First-principles data

* mohite (dicopper tin trisulfide): r2SCAN0 unit-cell edge length a 6.645 angstrom, b 11.526 angstrom, lattice parameter c 6.659 angstrom, angle between the a and c axes 109.42 degrees [measured: a = 6.653, b = 11.537, c = 6.665 Å (single crystal, single-crystal X-ray diffraction, on the paper's own axes)]